DFT results

At the HSE06+D3 level, Hf2ZrTiS8 in Pm shows a mean atomic volume of 22.2 Å^3/atom.

At the r²SCAN+D3(BJ)-ATM level, Cu4 Ge2 S1 Se1 Te4 in Cm shows a mean atomic volume of 24.0 Å^3/atom.

According to HSE06+D3(BJ), As4 Se3 in R-3m has a mean atomic volume of 21.1 Å^3/atom.

At the r2SCAN level, Ga1 In4 P2 Sb3 in R3m shows a mean atomic volume of 30.0 Å^3/atom.

At the r²SCAN+D3(BJ) level, O2 S1 in P1 (under an applied pressure of 0.5 GPa) shows a mean atomic volume of 17.0 Å^3/atom. In the lab, O2 S1 (Aea2) at ambient pressure shows a volume of 18.45 Å³/atom (143 K, diffraction).

At the AM05 level, Bi2 In4 P1 Sb1 in I-4 shows a mean atomic volume of 33.8 Å^3/atom.

At the HSE06 level, Al1 As1 P1 Tl1 in P-4m2 shows a mean atomic volume of 24.9 Å^3/atom.

According to r²SCAN+rVV10, Ag1 Cd1 Ga1 Se3 in Cm has a mean atomic volume of 25.8 Å^3/atom.

According to PBEsol, Hf1 N1 Ti2 in Cmmm has a mean atomic volume of 14.5 Å^3/atom.

According to r2SCAN, As2 Na1 O7 Y1 in C2 (+1% axial strain in the [100] direction) has a mean atomic volume of 14.5 Å^3/atom.

According to r2SCAN, Al1 In3 P4 in P-4m2 has a mean atomic volume of 24.3 Å^3/atom.

At the PBEsol level, Ge1 Mo1 O4 in I4<sub>1</sub>md shows a mean atomic volume of 10.4 Å^3/atom.

According to SevenNet-l3i5 (machine-learned potential), Cs2 Na1 P1 in P6<sub>3</sub>/mmc has a mean atomic volume of 38.8 Å^3/atom.

According to PBEsol, Co1 Sc2 in I4/mcm has a mean atomic volume of 17.9 Å^3/atom. As measured, it has a volume of 19.04 Å³/atom (diffraction).

According to PBEsol, Ba1 O6 Pd1 S2 in C2/c has a mean atomic volume of 16.1 Å^3/atom.

At the HSE06 level, Hf1 Ru2 Sb2 Zr1 in P-4m2 (-1.2% axial strain in the [110] direction) shows a mean atomic volume of 20.5 Å^3/atom.

At the r2SCAN level, Cd1 Hg2 S2 Se1 in C2 shows a mean atomic volume of 25.3 Å^3/atom.

According to PBEsol, NaCaLaBr6 in P3 has a mean atomic volume of 27.1 Å^3/atom.

At the HSE06 level, rock-salt ScS (-1.5% axial strain in the [001] direction) shows a mean atomic volume of 17.2 Å^3/atom. In the lab, unstrained ScS (Fm-3m) shows a volume of 17.23 Å³/atom (diffraction).

At the AM05 level, Sc2Te in P4/nmm shows a mean atomic volume of 24.6 Å^3/atom.

According to mBEEF, Al1 In1 P2 in P3m1 has a mean atomic volume of 23.0 Å^3/atom.

At the PET-OMAD-S (machine-learned potential) level, Bi1 S3 Se1 Tl2 Y1 in Pm shows a mean atomic volume of 26.3 Å^3/atom.

At the PBEsol level, C1 Ge1 V2 in P6<sub>3</sub>/mmc shows a mean atomic volume of 11.5 Å^3/atom.

At the HSE06 level, S5 Se2 Sn7 in R-3m shows a mean atomic volume of 25.2 Å^3/atom.